DFT results

Sn2GaCuO6 in R3, #146 | GGA-PBEsol | V/N: 11 Å³ per atom
NiSi (nickel monosilicide) in P6_3/mmc, #194 | LAK | N(E) within ~0.2 eV of EF: 0.418 states/eV per atom | mean Fermi speed: 7.743 10⁵ m/s
TaBiBa2O6 in P4/mmm, #123 | PW91 | N(E) within ~0.2 eV of EF: 0.090 states/eV per atom
SnMgSSe in R3m, #160 | GGA-PBE (remark: doubtful: it includes the strain energy of another functional's geometry) | ΔEf: -0.8 eV per atom
h-boron nitride, -2% [11-20] uniaxial strain | GW (G₀W₀@PBE) | theoretical energy gap: 5.2 eV; vs experiment: unstrained BN (hexagonal, P63/mmc): band gap = 5.95 eV (single crystal, direct)
NiMnNa2O4 in I-4m2, #119, (100) biaxial strain, ε = -1.6% | GGA-PBEsol | V/N: 10 Å³ per atom
Na2F3 in R-3c, #167 | r²SCAN | V/N: 13 Å³ per atom
ordered Sn0.625Si0.375 in P3m1, #156 | r²SCAN | ρ: 4.834 g/cm³ | mean nearest-neighbour (NN) spacing: 2.605 angstrom | a-axis lattice constant: 4.330 angstrom | c: 28.68 angstrom | mean bond length between the Sn site and its 4 nearest neighbours: 2.728 angstrom
Hf2WGeO8 in P2 | PET-OMat-S (machine-learned potential) | polycrystalline shear modulus in the Voigt-Reuss-Hill approximation: 26.02 GPa | polycrystalline Young's modulus (Hill): 73.13 GPa | νH: 0.406 | aggregate compressional wave velocity VP: 4.769 km s⁻¹ | transverse sound velocity vt of the polycrystalline aggregate: 1.902 km s⁻¹ | Debye temperature from elastic constants: 264.5 K
InGe2SbS5, two-dimensional (2D) nanosheet | r²SCAN (remark: doubtful) | valence band maximum below the vacuum level: 5.4 eV
α-quartz silica in P3_221, #154 | BKS (force field) | V/N: 13 Å³ per atom; vs experiment: volume = 12.62 Å³/atom (diffraction)
PbZnNb4C2 in P-6m2, #187 | MACE-MPA-0 (machine-learned potential) | lowest Γ-point phonon frequency excluding acoustic modes (imaginary reported as negative): 47.57 cm^-1
Ba2SiN2Cl2 in C2/m, #12 | GGA-PBE | average electron effective mass: 0.52 m_e
Ag5AsBr2 in R-3m | GGA-PBEsol | V/N: 22 Å³ per atom
Ti2CNb in R-3m, at 2 GPa | GGA-PBE | V/N: 14 Å³ per atom
MnCoFe2 in Imm2, #44 | GGA-PBE (remark: doubtful) | ρ: 9.081 g/cm³ | mean nearest-neighbour (NN) spacing: 2.415 angstrom | a-axis lattice constant: 2.461 angstrom | b-axis lattice constant: 7.821 angstrom | c: 4.286 angstrom | mean bond length between the Mn site and its 12 nearest neighbours: 2.443 angstrom
InAgPt2 in P4/mmm, #123 | r²SCAN (remark: doubtful: it includes the strain energy of another functional's geometry) | ΔEf: -0.4 eV per atom
W3MoIr2Cu2 in Pm | GGA-PBEsol | N(E) within ~0.2 eV of EF: 0.703 states/eV per atom
beta-AlGaO3, +3.6% (010) biaxial strain, out-of-plane dimension fixed | MACE-MPA-0+D3(BJ) (machine-learned potential) | total energy per atom referenced to zero strain: 32.00 meV atom⁻¹ | mean in-plane stress (negative in compression): 12.87 GPa
ordered Hf0.75Zr0.25O2 in Amm2, #38, +0.5% [001] uniaxial strain | GGA-PBE | total energy per atom referenced to zero strain: 0.155 meV atom⁻¹ | uniaxial normal stress (compression negative): 1.257 GPa
MoTe2 (molybdenum ditelluride), two-dimensional (2D) nanosheet, ε_biax = +0.5% in plane | r²SCAN | valence band maximum below the vacuum level: 5.1 eV
VLaNaO4 in I4mm, #107, +5.4% [001]/[100] shear strain | SevenNet-l3i5 (machine-learned potential) | total energy per atom referenced to zero strain: 5.590 meV atom⁻¹ | shearing stress: 2.531 GPa
Ta3NbRu4 in I4/mmm, +3.6% uniaxial strain along [001] | DFT-LDA | theoretical energy gap: 0.0 eV
Ta3Nb2VN6 in Pm | GGA-PBE | ΔEf: -1.1 eV per atom
GaKGeO4 in P6_3, #173 | GGA-PBEsol (remark: without LO-TO splitting) | highest optical phonon frequency at Γ: 940 cm^-1
Al2B2N3P in P-6m2, #187 | rev-vdW-DF2 (remark: doubtful: the gap is so narrow that the bands may be crossed or inverted) | theoretical min. direct gap: 0.046 eV
Ni2PtCoMo4 in P4/mmm, #123, constrained to the Fe4CoPtNi2 lattice | GGA-PBEsol | N(E) within ~0.2 eV of EF: 0.810 states/eV per atom
wurtzite zinc oxide | GGA-PBE | theoretical min. direct gap: 0.869 eV; vs experiment: band gap = 3.44 eV (wurtzite, direct, low temperature)
B2 FeCo in Pm-3m, #221 | PW91 | magnetization M: 2.3 Bohr magnetons per atom; vs experiment: saturation moment per atom = 2.35 μB (CuZn type, 0 K, ordered state)
AuSbS2 in P3m1, at 1 GPa | GGA-PBEsol | a-axis lattice constant: 4.435 angstrom | c: 5.800 angstrom | ρ: 6.434 g/cm³ | mean nearest-neighbour (NN) spacing: 2.435 angstrom | shortest center-to-vertex distance in the S coordination polyhedron: 2.434 angstrom | largest S–ligand distance in the first coordination shell: 2.616 angstrom
TaNbO5 in Immm, at 1.5 GPa | GGA-PBE | a-axis lattice constant: 3.851 angstrom | b-axis lattice constant: 7.752 angstrom | c: 13.12 angstrom | ρ: 5.999 g/cm³ | mean nearest-neighbour (NN) spacing: 1.937 angstrom | shortest center-to-vertex distance in the O coordination polyhedron: 1.904 angstrom
CoTiZrSi2 in I-4m2, #119 | GGA-PBE | magnetization M: 0.2 Bohr magnetons per atom